formula, symmetry, functional, result, experiment
WMoSe2S2, P3m1, r²SCAN+D3(BJ), G_Hill 40.82 GPa; modulus of elasticity (Hill average) 98.96 GPa; excess enthalpy over a mechanical mixture of P-6m2 WMoSe4 and P-6m2 WMoS4 6.353 meV atom⁻¹; ν (Hill average) 0.212, -
Ag2PdSn, Pmmn, PET-MAD-S 1.6 (machine-learned potential), G_Hill 23.48 GPa; modulus of elasticity (Hill average) 65.10 GPa, -
ThFe2CSi, Cmcm, MACE-MPA-0 (machine-learned potential), G_Hill 63.10 GPa; modulus of elasticity (Hill average) 166.1 GPa; ν (Hill average) 0.316; longitudinal wave velocity of the polycrystalline aggregate 5.099 km/s; vt (polycrystal) 2.643 km/s; Debye temperature from elastic constants 364.5 K, -
Si3Ge3N8, C2, PBEsol, "G_Hill 121.3 GPa; modulus of elasticity (Hill average) 309.0 GPa; max. Γ phonon freq. (computed cell) 911.2 cm-1; excess enthalpy over a mechanical mixture of I-43d Ge3N4 and I-43d Si3N4 1.157 meV atom⁻¹; ν (Hill average) 0.274; hardness (Vickers, empirical estimate) 18.31 GPa", -
CdMg3SeTe3, Pmm2, PET-MAD-S 1.6 (machine-learned potential), G_Hill 13.56 GPa; modulus of elasticity (Hill average) 36.36 GPa; ν (Hill average) 0.341; longitudinal wave velocity of the polycrystalline aggregate 3.672 km/s; vt (polycrystal) 1.804 km/s; Debye temperature from elastic constants 189.5 K, -
SnSi3, Fmm2, GFN1-xTB (tight binding), G_Hill 26.01 GPa; modulus of elasticity (Hill average) 70.03 GPa; ν (Hill average) 0.346; longitudinal wave velocity of the polycrystalline aggregate 5.781 km/s; vt (polycrystal) 2.803 km/s; Debye temperature from elastic constants 318.8 K, -
SnSi7, P-43m, PET-OMAD-S (machine-learned potential), G_Hill 41.31 GPa; modulus of elasticity (Hill average) 105.7 GPa; ΔH_mix from the Fd-3m end members Si and Sn 69.53 meV atom⁻¹, -
CaFe2PAs, I4mm, SevenNet-l3i5 (machine-learned potential), G_Hill 43.82 GPa; modulus of elasticity (Hill average) 112.5 GPa; elastic stiffness constant C11 209.8 GPa; elastic stiffness constant C12 83.88 GPa; elastic stiffness constant C13 60.51 GPa; elastic stiffness constant C33 75.00 GPa, -
ZnSiN2 (zinc silicon nitride), R3m, SevenNet-l3i5 (machine-learned potential), G_Hill 83.87 GPa; modulus of elasticity (Hill average) 218.5 GPa; elastic stiffness constant C11 326.7 GPa; elastic stiffness constant C12 130.5 GPa; elastic stiffness constant C13 97.71 GPa; elastic stiffness constant C33 356.2 GPa, -
Ta3Nb2, C2/m, MACE-MPA-0 (machine-learned potential), G_Hill 26.79 GPa; modulus of elasticity (Hill average) 76.61 GPa; ν (Hill average) 0.430; longitudinal wave velocity of the polycrystalline aggregate 4.063 km/s; vt (polycrystal) 1.424 km/s; Debye temperature from elastic constants 182.8 K, -
Zn4Cd4S4Se3Te, Pm, PET-OMAD-S (machine-learned potential), G_Hill 21.14 GPa; modulus of elasticity (Hill average) 56.65 GPa; max. Γ phonon freq. (computed cell) 302.2 cm-1; excess enthalpy over a mechanical mixture of Pm Cd8S4Se3Te and Pm Zn8S4Se3Te 15.06 meV atom⁻¹, -
TaNb2WO8, P-1, PET-OMAD-S (machine-learned potential), G_Hill 104.5 GPa; modulus of elasticity (Hill average) 276.2 GPa; max. Γ phonon freq. (computed cell) 704.9 cm-1, -
Fe9CoPt2, P2/m, MACE-MPA-0 (machine-learned potential), G_Hill 72.77 GPa; modulus of elasticity (Hill average) 195.4 GPa; ν (Hill average) 0.343, -
Pt2Cu3, R-3m, PET-MAD-S 1.6 (machine-learned potential), G_Hill 76.11 GPa; modulus of elasticity (Hill average) 200.3 GPa; elastic stiffness constant C11 328.4 GPa; elastic stiffness constant C12 126.0 GPa; elastic stiffness constant C13 115.6 GPa; elastic stiffness constant C33 271.0 GPa, -
Al4PAs3, Pmm2, GFN1-xTB (tight binding), "G_Hill 30.51 GPa; modulus of elasticity (Hill average) 79.73 GPa; max. Γ phonon freq. (computed cell) 404.4 cm-1; ν (Hill average) 0.307; hardness (Vickers, empirical estimate) 4.607 GPa; longitudinal wave velocity of the polycrystalline aggregate 5.587 km/s", -
orthorhombic dicadmium stannate, -, r2SCAN, G_Hill 52.74 GPa; modulus of elasticity (Hill average) 142.2 GPa, -
Cd3Zn2Se4Te, Cm, Stillinger-Weber (force field), G_Hill 29.32 GPa; modulus of elasticity (Hill average) 75.27 GPa; ν (Hill average) 0.283; longitudinal wave velocity of the polycrystalline aggregate 4.142 km/s; vt (polycrystal) 2.277 km/s; Debye temperature from elastic constants 252.6 K, -
HfZr2Ti3H6, Pm, SevenNet-l3i5 (machine-learned potential), G_Hill 21.98 GPa; modulus of elasticity (Hill average) 62.29 GPa; max. Γ phonon freq. (computed cell) 1817 cm-1; excess enthalpy over a mechanical mixture of Pm ZrTiH2 and Pm HfTiH2 -1.745 meV atom⁻¹, -
SnSi2S3O3, P1, MACE-MPA-0 (machine-learned potential), G_Hill 18.67 GPa; modulus of elasticity (Hill average) 47.13 GPa; max. Γ phonon freq. (computed cell) 872.3 cm-1; excess enthalpy over a mechanical mixture of C2 SnSi2O6 and C2 SnSi2S6 65.66 meV atom⁻¹; ν (Hill average) 0.262; longitudinal wave velocity of the polycrystalline aggregate 4.346 km/s, -
wurtzite gallium mononitride, P6_3mc, PBEsol, G_Hill 107.2 GPa; modulus of elasticity (Hill average) 270.3 GPa; elastic stiffness constant C11 344.5 GPa; elastic stiffness constant C12 128.2 GPa; elastic stiffness constant C13 92.82 GPa; elastic stiffness constant C33 381.4 GPa, "shear modulus = 123 GPa (isotropic average of measured elastic constants), Young's modulus = 320 GPa, C11 = 390 GPa (wurtzite), C12 = 145 GPa (wurtzite, single crystal, bulk), C13 = 106 GPa (wurtzite), C33 = 398 GPa (wurtzite)"
VPtNi, Imm2, MACE-MPA-0 (machine-learned potential), G_Hill 103.8 GPa; modulus of elasticity (Hill average) 273.2 GPa, -
YAl3N4, Cmmm, MACE-MPA-0 (machine-learned potential), G_Hill 137.1 GPa; modulus of elasticity (Hill average) 340.3 GPa; ν (Hill average) 0.241; longitudinal wave velocity of the polycrystalline aggregate 9.317 km/s; vt (polycrystal) 5.444 km/s; Debye temperature from elastic constants 830.7 K, -
CrGeTe2, Pnnm, PET-OMat-S (machine-learned potential), G_Hill 19.90 GPa; modulus of elasticity (Hill average) 52.30 GPa; ν (Hill average) 0.314; longitudinal wave velocity of the polycrystalline aggregate 3.469 km/s; vt (polycrystal) 1.807 km/s; Debye temperature from elastic constants 203.5 K, -
MnFeTa2O8, Cm, PET-OMat-S (machine-learned potential), G_Hill 59.00 GPa; modulus of elasticity (Hill average) 157.5 GPa; max. Γ phonon freq. (computed cell) 871.9 cm-1; excess enthalpy over a mechanical mixture of C2/m FeTaO4 and C2/m MnTaO4 4.457 meV atom⁻¹; ν (Hill average) 0.335; longitudinal wave velocity of the polycrystalline aggregate 6.141 km/s, -